Simulation summary

Crystal & Symmetry & Case & Functional & Remark & Result & experiment \\
\hline
I₅KLi₃Tl & Cm & - & optB88-vdW & - & calculated band-gap energy 3.63 eV & - \\
MgTe & F4̄3m & - & LDA & - & calculated minimum direct energy gap 2.408 eV & band gap = 3.6 eV \\
corundum Ir₂O₃ & - & - & SCAN+rVV10 & - & calculated minimum direct energy gap 1.589 eV & - \\
L12 Tl₃Y & - & - & r2SCAN & - & density ρ 11.00 g cm⁻³; average nearest-neighbor distance 3.346 Å; lattice parameter along the a axis 4.732 Å; average nearest-neighbor distance at the 12-coordinate Tl site 3.346 Å & a = 4.68 Å (diffraction) \\
TaV₄ & R3̄m & - & r2SCAN & - & density ρ 8.960 g cm⁻³; average nearest-neighbor distance 2.576 Å; lattice parameter along the a axis 4.311 Å; unit-cell parameter c 13.29 Å; average nearest-neighbor distance at the 8-coordinate Ta site 2.677 Å & - \\
pyrite-type CoPS & - & - & PBEsol+U & - & static dielectric constant κ 20.7 & - \\
SbSiTe₃ & R3̄ & - & r2SCAN+D3(BJ) & - & formation energy per atom -0.14 eV per atom & - \\
Be₄CN₈Si₃ & C2 & - & PET-MAD-S 1.6 (machine-learned potential) & - & volume 8.1 Å^3/atom & - \\
Ta6AlSn & Pm-3 & - & LDA & doubtful: it includes the strain energy of another functional's geometry & formation energy per atom -0.06 eV per atom & - \\
Li₂NaS₄Ta & P4̄2m & +1.5% (001) biaxial strain & HSE06 & - & calculated minimum direct energy gap 4.319 eV & - \\
CaTl2Te4 & Cccm & - & HSE03+SOC & - & calculated minimum direct energy gap 0.525 eV & - \\
Nb2Ta & C2/m & +1.5% uniaxial strain along [100], other dimensions held & MACE-MPA-0 (machine-learned potential) & - & frequency of the lowest Γ-point optical mode (negative values denote imaginary frequencies) 132.5 cm^-1 & - \\
Cd₃SeTe₃Zn & Pmm2 & - & r2SCAN & - & frequency of the lowest Γ-point optical mode (negative values denote imaginary frequencies) 35.83 cm^-1; Tr(κL)/3 at 300 K 4.637 W m⁻¹ K⁻¹; Tr(κL)/3 at 300 K with zero isotopic mass variance 4.704 W m⁻¹ K⁻¹ & - \\
L12 PdCu3 & Pm-3m & - & WC & - & density of states N(E) averaged over approximately EF ± 0.2 eV 0.372 states/eV per atom & - \\
BeHgS₂ & P4̄m2 & - & DD-RSH-CAM & - & calculated minimum direct energy gap 2.288 eV & - \\
GaLiO₆Sn₂ & R3 & - & LDA & doubtful: it includes the strain energy of another functional's geometry & formation energy per atom -2.10 eV per atom & - \\
CdHg₂Te₆Zn₃ & P3m1 & - & PBEsol & - & frequency of the lowest Γ-point optical mode (negative values denote imaginary frequencies) 17.68 cm^-1; Tr(κL)/3 at 300 K 1.576 W m⁻¹ K⁻¹; lattice thermal conductivity perpendicular to the c axis at 300 K 1.935 W m⁻¹ K⁻¹; Tr(κL)/3 at 300 K with zero isotopic mass variance 1.602 W m⁻¹ K⁻¹ & - \\
At₆F₃LaY₂ & Cm & - & DD-RSH-CAM & - & calculated band-gap energy 3.59 eV & - \\
Cu2SnSiS4 & I-42m & - & r2SCAN & - & frequency of the lowest Γ-point optical mode (negative values denote imaginary frequencies) 33.91 cm^-1 & - \\
AgGaZr₂ & P4/mmm & - & HSE06 & - & frequency of the lowest Γ-point optical mode (negative values denote imaginary frequencies) 106.1 cm^-1 & - \\
Al₅AsN₄ & I4̄m2 & - & LDA & - & volume 11.9 Å^3/atom & - \\
NbO₈YZr₂ & I4̄ & - & SevenNet-0+D3(BJ) (machine-learned potential) & without LO-TO splitting & highest optical phonon frequency at Γ 754 cm^-1 & - \\
ScZrCoZn & P4mm & +3% shear strain between [001] and [100] & HSE06 & - & magnetic moment per atom 0.24 Bohr magnetons per atom & - \\
Cu3GeS4 & I-42m & - & rev-vdW-DF2 & - & volume 18.5 Å^3/atom & Cu3GeS4 (C2/c): volume = 28.57 Å³/atom (296 K, diffraction) \\